Task: estimate the MACE-MPA-0 (machine-learned potential) result for ZrSbSe in Immm, No. 71.
Answer: Voigt–Reuss–Hill shear modulus 35.29 GPa, Young's modulus E in the Hill approximation 90.35 GPa, ν_VRH 0.280, vL (polycrystal) 4.087 km/s, polycrystalline transverse sound velocity 2.259 km/s and θD^el 262.1 K

Task: estimate the DFT-PBEsol result for K3AgAu2Cl6 in C2/m.
Answer: average nearest-neighbor distance around Au (CN = 2) 2.254 Å and average nearest-neighbor distance around Ag (CN = 2) 2.299 Å

Task: estimate the HISS result for AlMoW2 in P4_2/mmc, No. 131.
Answer: calculated energy band gap 0.00 eV

Task: estimate the DFT-r2SCAN result for CoMgB in P4/nmm, No. 129.
Answer: mean atomic volume 11.5 Å³ per atom

Q: What does LAK give for Mg3NbIr4 in P4/mmm?
A: The average DOS within approximately ±0.2 eV of the Fermi level is 0.219 states/eV per atom.

Task: estimate the DFT-PBEsol result for SrIr3Ga2 in P6/mmm (remark: doubtful).
Answer: average DOS within approximately ±0.2 eV of the Fermi level 0.513 states/eV per atom

Task: estimate the DFT-PBEsol result for wurtzite AlP in P63mc.
Answer: average lattice thermal conductivity at 300 K 74.93 W/(m K), 300 K lattice thermal conductivity (LTC) transverse to the c axis 75.63 W/(m K), lattice thermal conductivity κL along c at 300 K 73.53 W/(m K) and isotopically pure lattice thermal conductivity κ_pure at 300 K, averaged over x, y and z 74.93 W/(m K)
When AlP (F-43m) is measured, the thermal conductivity is 0.9 W/(cm K) (300 K). When AlP (sphalerite, F-43m) is measured, the thermal conductivity is 92 W/(m K) (300 K).

Task: estimate the PET-OMAD-S (machine-learned potential) result for LaSeF in P-6m2, No. 187 (remark: without LO-TO splitting).
Answer: highest optical phonon frequency at Γ 291 1/cm

Q: What does r2SCAN0 give for ScLiSe2 in P-3m1, No. 164 (using the LiScS2 cell parameters)?
A: The calculated direct band gap is 3.618 eV.

Q: What does MS1 give for wurtzite GaP (uniaxial strain ∥ [11-20]: +0.8%) (remark: doubtful: the cell isn't fully relaxed)?
A: The mean atomic volume is 20.7 Å³ per atom.
In the lab, unstrained GaP (F-43m) shows a volume of 20.24 Å³/atom (diffraction).

Q: What does HSE06+D3(BJ) give for Ga2S3 in C2/m, No. 12?
A: The calculated direct band gap is 2.557 eV.
In the lab, Ga2S3 (monoclinic, Cc) shows a band gap of 3.05 eV (single crystal, 300 K, thermoreflectance).

Task: estimate the PET-OMAD-S (machine-learned potential) result for TiPt6Pd in P4/mmm (at 5 GPa).
Answer: mean atomic volume 14.5 Å³ per atom

Q: What does vdW-DF3-opt2 give for InZn2Sr in F-43m, No. 216 (using the SrMg2In cell parameters) (remark: without LO-TO splitting)?
A: The highest optical phonon frequency at Γ is 123 1/cm.

Task: estimate the DFT-PBEsol result for ZrTaAlC in P-6m2.
Answer: resistivity ρ at 300 K 34.8 uOhm cm

Q: What does rev-vdW-DF2 give for K6OPo2 in P-3m1 (remark: doubtful: it includes the strain energy of another functional's geometry)?
A: The E_f is -1.04 eV per atom.

Q: What does HSE06+D3 give for AsSBr in P2_1/m, No. 11?
A: The highest zone-center phonon frequency of the computed cell is 382.2 1/cm.

Q: What does DFT-r2SCAN give for SnCu6W in P4/mmm, No. 123?
A: The average DOS within approximately ±0.2 eV of the Fermi level is 0.348 states/eV per atom.

Task: estimate the DFT-PBEsol result for Sr2Cu2CoO2S2 in I4/mmm (remark: without LO-TO splitting).
Answer: highest optical phonon frequency at Γ 587 1/cm

Q: What does N12 give for GaAlP2 in R3m (+1.5% biaxial strain in the (0001) plane)?
A: The wavenumber of the lowest-lying optical phonon at the Brillouin zone centre (negative if imaginary) is 103.4 1/cm.

Q: What does DFT (LDA) give for Ca2Mg3InZn4 in C222?
A: The mean atomic volume is 20.8 Å³ per atom.

Task: estimate the r2SCAN+D3(BJ) result for CaSrS2 in P4/mmm, No. 123 (-1.5% isotropic strain within the (001) plane).
Answer: mean atomic volume 24.5 Å³ per atom

Q: What does r2SCAN+rVV10 give for Ni3Rh in I4/mmm, No. 139 (using the CoNi3 cell parameters)?
A: The magnetic moment is 0.76 Bohr magnetons per atom.

Task: estimate the LAK result for BAl3P2As2 in Pmm2, No. 25 (remark: doubtful: it includes the strain energy of another functional's geometry).
Answer: E_f -0.39 eV per atom

Task: estimate the DFT-r2SCAN result for Ac4SeS3Br4 in I-42m, No. 121.
Answer: ρ_calc 5.928 g/cc, mean nearest-neighbour distance 3.098 Å, lattice parameter a 7.300 Å, c 14.75 Å, average nearest-neighbor distance around S (CN = 4) 2.981 Å and average nearest-neighbor distance around Se (CN = 4) 3.042 Å